{"formula": "BaSrNi4", "sg": "Immm", "xc": "r2SCAN+rVV10", "remark": "doubtful: the average over energy may be far from the value at the Fermi level itself, and can even change the other way", "density of states within about 0.2 eV of the Fermi level [states/eV per atom]": 1.151}
{"formula": "Li2Ge", "sg": "Cmcm", "xc": "DFT-PBEsol", "density of states within about 0.2 eV of the Fermi level [states/eV per atom]": 0.219}
{"formula": "tetragonal HfSc3In4", "sg": "#139", "xc": "DFT-HSE06", "density of states within about 0.2 eV of the Fermi level [states/eV per atom]": 0.627}
{"formula": "rhombohedral GeSi3", "sg": "#148", "case": "+1% uniaxial deformation along [0001], cell otherwise fixed", "xc": "SCAN", "density of states within about 0.2 eV of the Fermi level [states/eV per atom]": 0.058}
{"formula": "tetragonal HfZrB2", "sg": "#123", "xc": "DFT (LDA)", "density of states within about 0.2 eV of the Fermi level [states/eV per atom]": 0.553, "mean Fermi velocity [10⁵ m/s]": 6.598}
{"formula": "hexagonal TaTiSi", "sg": "#189", "case": "at the lattice parameters of ZrTiSi", "xc": "DFT-HSE06", "density of states within about 0.2 eV of the Fermi level [states/eV per atom]": 0.476}
{"formula": "trigonal BaCaLi2Zn2", "sg": "#164", "xc": "DFT-r2SCAN", "density of states within about 0.2 eV of the Fermi level [states/eV per atom]": 0.772}
{"formula": "CaCdAl4", "sg": "F-43m", "xc": "DFT-r2SCAN", "density of states within about 0.2 eV of the Fermi level [states/eV per atom]": 0.450, "Drude plasma energy (mean over directions) [eV]": 6.149, "resistivity times mean free path, ρλ (mean over directions) [10⁻¹⁶ Ω m²]": 11.55}
{"formula": "trigonal TiHfAu", "sg": "#164", "xc": "DFT (LDA)", "density of states within about 0.2 eV of the Fermi level [states/eV per atom]": 1.073}
{"formula": "hexagonal CoB", "sg": "#194", "case": "at the lattice parameters of IrB", "xc": "r2SCAN+SOC", "remark": "doubtful: the run may have ended in a false, metastable or unconverged electronic or spin state", "density of states within about 0.2 eV of the Fermi level [states/eV per atom]": 0.878, "largest spin moment on one atom [μB]": 1.059}
{"formula": "L10 NiFe", "sg": "P4/mmm", "xc": "DFT-HSE06", "remark": "doubtful: it relaxed to a cell whose proportions differ from the given one's by over 8%", "density of states within about 0.2 eV of the Fermi level [states/eV per atom]": 0.270, "spin polarisation near the Fermi level [%]": -20.79, "largest spin moment on one atom [μB]": 3.420, "experiment": "NiFe (alloy, Fm-3m): ordered moment 2.6 μB (for Fe, neutron diffuse scattering)"}
{"formula": "tetragonal SrLa2AlC", "sg": "#123", "case": "at the lattice parameters of SrLa2AlO", "xc": "OFR2", "density of states within about 0.2 eV of the Fermi level [states/eV per atom]": 1.004}
{"formula": "orthorhombic PtIr3Ge2Si2", "sg": "#38", "xc": "DFT-r2SCAN", "density of states within about 0.2 eV of the Fermi level [states/eV per atom]": 0.490}
{"formula": "Pt2GeSi", "sg": "Cm", "case": "on the lattice of Sn2GeSi", "xc": "rSCAN", "density of states within about 0.2 eV of the Fermi level [states/eV per atom]": 0.395}
{"formula": "orthorhombic Mo2Nb2CN3", "sg": "#25", "xc": "vdW-DF-cx", "density of states within about 0.2 eV of the Fermi level [states/eV per atom]": 0.269}
{"formula": "rhombohedral In5NAs3Sb", "sg": "#160", "case": "under 2 GPa pressure", "xc": "BEEF-vdW", "density of states within about 0.2 eV of the Fermi level [states/eV per atom]": 0.101}
{"formula": "cubic YZn3", "sg": "#221", "xc": "DFT-HSE06", "density of states within about 0.2 eV of the Fermi level [states/eV per atom]": 0.661, "mean Fermi velocity [10⁵ m/s]": 5.874}
{"formula": "rhombohedral La4Ga2Al", "sg": "#166", "xc": "r2SCAN+SOC", "density of states within about 0.2 eV of the Fermi level [states/eV per atom]": 1.003}
{"formula": "cubic CaYAgGa", "sg": "#216", "xc": "r2SCAN+rVV10", "density of states within about 0.2 eV of the Fermi level [states/eV per atom]": 0.495, "mean Fermi velocity [10⁵ m/s]": 5.726, "Drude plasma energy (mean over directions) [eV]": 4.632, "resistivity times mean free path, ρλ (mean over directions) [10⁻¹⁶ Ω m²]": 13.65}
{"formula": "tetragonal SrAuCuGe2", "sg": "#119", "case": "+1.5% isotropic strain within the (001) plane", "xc": "DFT-r2SCAN", "density of states within about 0.2 eV of the Fermi level [states/eV per atom]": 0.305, "energy relative to the unstrained cell [meV/atom]": 3.496, "mean in-plane stress, positive in tension [GPa]": 1.870}
{"formula": "MoPt2Au", "sg": "P4/mmm", "xc": "AM05", "density of states within about 0.2 eV of the Fermi level [states/eV per atom]": 0.645, "mean Fermi velocity [10⁵ m/s]": 4.802}
{"formula": "cubic MgTiZnPt", "sg": "#216", "xc": "DFT-r2SCAN", "density of states within about 0.2 eV of the Fermi level [states/eV per atom]": 0.464, "mean Fermi velocity [10⁵ m/s]": 3.066, "Drude plasma energy (mean over directions) [eV]": 2.585, "resistivity times mean free path, ρλ (mean over directions) [10⁻¹⁶ Ω m²]": 20.48}
{"formula": "hexagonal CaRh3Ga2", "sg": "#191", "case": "at the lattice parameters of LaRh3Ga2", "xc": "DFT-HSE06", "remark": "doubtful", "density of states within about 0.2 eV of the Fermi level [states/eV per atom]": 0.337}
{"formula": "cubic Nb2FeMn", "sg": "#225", "xc": "DFT (LDA)", "density of states within about 0.2 eV of the Fermi level [states/eV per atom]": 0.908, "mean Fermi velocity [10⁵ m/s]": 3.114, "spin polarisation near the Fermi level [%]": 45.78, "largest spin moment on one atom [μB]": 0.698}